O$_6$RbSn$_2$Y (P2$_1$/c, monoclinic) by HSE06 => calculated minimum direct band gap 2.90 eV
CaLi$_4$N$_6$Si$_2$Sr$_2$ (Cm, monoclinic), site: Sr by an estimate of Ce³⁺'s light (PBEsol ΔSCF and a learned potential's force constants) => estimated Stokes shift of the Ce³⁺ emission 0.29 eV, estimated spectral width of each of the two luminescence bands of trivalent cerium at 300 K 222 meV
In$_{17}$Mo$_2$O$_{36}$RuSb (P1, triclinic) by r2SCAN => volume 12.2 A^3/atom
CaCo$_2$P$_2$ (I4/mmm, tetragonal) by r2SCAN => mass density 5.20 g/cm^3, E$_{hull}$ (compound itself excluded from the hull) -42 meV per atom, cohesive energy 4.52 eV/atom, density of states at the Fermi energy 0.44 per eV per atom
CaPt5 (P6/mmm) by r2SCAN => shear modulus G 80 GPa, tensile modulus 209 GPa
BCaNNi (P4/nmm, tetragonal) by r2SCAN => B$_0$ 139 GPa
Ca$_9$Na$_2$O$_4$Sn$_3$(001) slab (Cmmm, orthorhombic) by r2SCAN+rVV10 => surface formation energy 1.02 J m-2
BiCsTe$_2$(01$\bar{1}$1) slab (P$\bar{3}$m1, trigonal) by r2SCAN+rVV10 => surface formation energy 0.32 J m-2
GaMnN$_4$Rb$_2$ (P2/c, monoclinic) by r2SCAN => formation energy from the elements -0.04 eV/atom
Ir$_3$Pd$_{27}$Y$_{10}$ (I4/m, tetragonal) by r2SCAN => net spin moment 0.00 μB/atom
Nb$_3$S$_4$(21$\bar{3}$0) slab (P6$_3$/m, hexagonal) by r2SCAN => surface formation energy 0.93 J m-2
ScSF (P42/mmc) by r2SCAN => B$_0$ 97 GPa
O$_6$TeZn$_3$ (Ia$\bar{3}$, cubic) by HSE06 => calculated band gap E$_g$ 2.84 eV
BaS$_2$Y(0001) slab (R$\bar{3}$m, rhombohedral) by PBEsol => WF 2.44 eV
Cs8(NO2)(N3)7 (Pmm2), (101) surface by r2SCAN => surface formation energy 0.15 J m-2
Cs$_2$La$_2$O$_{10}$Ti$_3$ (I4/mmm, tetragonal) by r2SCAN+U+rVV10 => formation energy from the elements -3.32 eV/atom
Br$_6$SnV$_2$ (P312, trigonal) by r2SCAN+rVV10 => site magnetic moment (max.) 2.50 μ_B, magnetization 0.00 T, min(E$_{non}$-FM) − E$_{FM}$ -108 meV per magnetic atom
tetragonal Zr7RhInAl (P4/mmm), neutral indium vacancy defect (VIn), In-rich by r2SCAN => formation enthalpy 3.68 eV
ScHfCo2Si2 (Pmn21) by r2SCAN => volume 14.5 A^3/atom
Ga$_2$Ir$_3$Nb (C2/m, monoclinic) by PBEsol => mass density 15.13 g/cm^3, E$_{hull}$ (compound itself excluded from the hull) 138 meV per atom, density of states at the Fermi energy 0.34 per eV per atom
inverse Heusler Co$_2$GaNi by r2SCAN => mass density 8.88 g/cm^3, density of states at the Fermi energy 0.533 per eV per atom
O$_9$Rb$_2$Si$_4$ (P$\bar{6}$2m, hexagonal) by r2SCAN+rVV10 => net spin moment 0.00 μB/atom
O$_6$OsTi$_2$ (Pmma, orthorhombic) by r2SCAN => site magnetic moment (max.) 0.71 μ_B, magnetization 0.00 T, abs(P(E$_F$)) 14 %, min(E$_{non}$-FM) − E$_{FM}$ -25 meV per magnetic atom
ordered GeSe$_{0.2}$S$_{0.8}$ (C2/m, monoclinic) by r2SCAN => formation energy from the elements -0.13 eV/atom